Simulation summary

## ordered CoHg₀.₅Cd₀.₅ (No. 225)
DFT (PBE) results
remark: not the ground state
net magnetic moment: 0.0 μB per atom

## Ca₂OsGaO₆ (No. 225)
DFT (PBEsol) results
remark: not the ground state
net magnetic moment: 0.3 μB per atom

## ZnCu₂SnO₅ (No. 156)
DFT-LDA results
net magnetic moment: 0.0 μB per atom

## Rb₃CrBr₆ (No. 139), under 8 GPa
DFT (PBEsol) results
net magnetic moment: 0.3 μB per atom

## Li2TaOsO6 (R3), -2.4% biaxial strain in the (0001) plane
DFT-LDA results
net magnetic moment: 0.2 μB per atom

## TaTi₂MoCN₃ (No. 156), lattice fixed to that of TaMoW₂CN₃
DFT (PBEsol) results
net magnetic moment: 0.2 μB per atom

## hexagonal FeGe (P6/mmm), spins ferromagnetic
DFT (PBE) results
net magnetic moment: 0.6 μB per atom
lab value: FeGe (cubic B20, P213): saturation moment per atom = 0.5 μB

## VS₂, sheet
DFT (PBE) results
remark: doubtful
net magnetic moment: 0.1 μB per atom

## WTaFe₂ (No. 225)
DFT (r2SCAN) results
net magnetic moment: 0.8 μB per atom

## FeCoPtNi (Pmmm), at 1.5 GPa
DFT (PBE) results
net magnetic moment: 1.4 μB per atom
lab value: FeCoPtNi (alloy, Fm-3m) at ambient pressure: saturation moment per atom = 1.452 μB (50 K, isothermal magnetization)

## TiReS₂Se₂ (No. 187)
PBE+D3(BJ) results
net magnetic moment: 0.1 μB per atom

## TiVO₄, sheet, uniaxially strained in-plane by +1.5%, normal to a shortest lattice vector
WC results
net magnetic moment: 0.2 μB per atom